## hexagonal lanthanum oxide [P-3m1, #164], (0001) in-plane biaxial strain of +1.2%
r2SCAN meta-GGA results
calculated E_gap: 4.1 eV
measured: unstrained La2O3 (P-3m1): band gap = 6.0 eV (indirect, approximate)

## AlNbCO [P3m1, #156]
MACE-MPA-0 (machine-learned potential) results
C44: 15.73 GPa
Poisson's ratio (Voigt–Reuss–Hill average): 0.414
polycrystalline P-wave velocity: 6.349 km s⁻¹
v_t (polycrystal): 2.430 km s⁻¹
Debye temperature derived from elastic moduli: 352.6 K

## YLuNi2Sb2 (yttrium lutetium nickel antimonide) [P-4m2, #115]
DFT (PBEsol) results
G_VRH: 64.73 GPa
E_VRH: 161.0 GPa
maximum phonon frequency at Γ (simulation cell): 217.2 cm⁻¹
energy of mixing ΔE_mix (reference states: LuNiSb and YNiSb, both in space group F-43m): 2.166 meV per atom
Poisson's ratio (Voigt–Reuss–Hill average): 0.244
polycrystalline P-wave velocity: 4.716 km s⁻¹

## CsCaH3 [Pm-3m]
PET-OMAD-S (machine-learned potential) results
V/N: 19 Å³/atom

## magnesium oxide [Fm-3m, #225], +2.25% shear deformation between [001] and [110]
DFT (PBEsol) results
G_VRH: 124.7 GPa
E_VRH: 296.0 GPa
elastic strain energy: 2.129 meV per atom
shear component of the stress tensor: 3.244 GPa
Poisson's ratio (Voigt–Reuss–Hill average): 0.187
measured: unstrained MgO (Fm-3m): Young's modulus = 310 GPa (ceramic, 298 K), Poisson's ratio = 0.18 (298 K); unstrained MgO (periclase, Fm-3m): shear modulus = 130.8 GPa (single crystal, 298 K, Hill average from single-crystal moduli)

## AuIn2 [Fm-3m], +0.5% uniaxial strain along [001]
r2SCAN meta-GGA results
electrical resistivity at 300 K: 8 μΩ cm
measured: unstrained AuIn2 (Fm-3m): resistivity = 8 μΩ cm (295 K, quoted from Jan et al.)

## L12 ZrIr3, (001) in-plane biaxial strain of +3%
r2SCAN meta-GGA results
density of electronic states g(E) within roughly 0.2 eV on either side of the Fermi level: 0.662 states/eV per atom
average Fermi velocity: 5.274 10⁵ m/s
elastic strain energy: 35.69 meV per atom
average in-plane stress (σ_xx + σ_yy)/2 (tensile > 0): 12.02 GPa

## Mg3ZnO4 [I4/mmm], +1.2% biaxial strain in the (001) plane
SCAN results
calculated E_gap: 3.2 eV

## Ag3Rh [Pm-3m]
DFT (PBE) results
ΔE_f: 0.2 eV/atom

## delafossite silver indium oxide [R-3m, #166], (0001) in-plane biaxial strain of +3.6%
HSE06@PBE results
calculated E_gap: 1.4 eV
measured: unstrained AgInO2 (α, delafossite, R-3m): band gap = 1.9 eV

## Ni-Cu-Al compound NiCuAl [P3m1, #156]
r2SCAN meta-GGA results
min. optical phonon freq. at Γ (imag. as negative): 109.4 cm⁻¹

## HfScN2 (hafnium scandium nitride) [P4/mmm, #123]
DFT (PBE) results
V/N: 12 Å³/atom